formula  symmetry  case  theory  result  measured
TiGeC₂  P6₃mc, #186  -  LDA  a-axis length 3.238 angstrom; cell parameter along the c axis 10.78 angstrom  -
GeSiN₂O  Cc, #9  -  LDA  a-axis length 9.097 angstrom; b 5.617 angstrom; cell parameter along the c axis 4.964 angstrom; density 3.790 g cm⁻³; average nearest-neighbor distance 1.690 angstrom; lattice angle β of the conventional cell 90.73 °  -
kieserite-type MgH₂SeO₅  -  -  GGA-PBE  a-axis length 6.995 angstrom; b 8.300 angstrom; cell parameter along the c axis 7.755 angstrom; density 3.038 g cm⁻³; average nearest-neighbor distance 1.487 angstrom; lattice angle β of the conventional cell 115.9 °  -
orthorhombic SnPd  -  -  r²SCAN  a-axis length 6.156 angstrom; b 3.916 angstrom; cell parameter along the c axis 6.479 angstrom; density 9.576 g cm⁻³; average nearest-neighbor distance 2.668 angstrom; minimum atomic pair distance r_min 2.668 angstrom  a = 6.13, b = 3.87, c = 6.32 Å (diffraction, on the paper's own axes)
ordered PbTe₀.₅S₀.₅  R3̄m, #166  (0001) biaxial strain ε = -1.5% (a {111} plane of the underlying cubic structure)  GGA-PBE  a-axis length 4.371 angstrom; cell parameter along the c axis 22.15 angstrom  -
SnGe₃SSe₃  Pm, #6  bismuth substituting for selenium (next to 2 Ge and 1 Sn), 1 out of 12  rVV10  a-axis length 4.535 angstrom; b 3.977 angstrom; cell parameter along the c axis 11.39 angstrom; mean distance between the dopant and its 3 nearest neighbours 2.952 angstrom; volume change per atom 1.463 %  -
ordered InP₀.₅Sb₀.₅  P4̄m2, #115  -  GGA-PBEsol  a-axis length 4.376 angstrom; cell parameter along the c axis 6.223 angstrom; density 5.328 g cm⁻³; average nearest-neighbor distance 2.642 angstrom; average nearest-neighbor distance around In (CN = 4) 2.688 angstrom  -
Si4CGe3  R3m  -  GGA-PBEsol  a-axis length 3.719 angstrom; cell parameter along the c axis 36.81 angstrom  -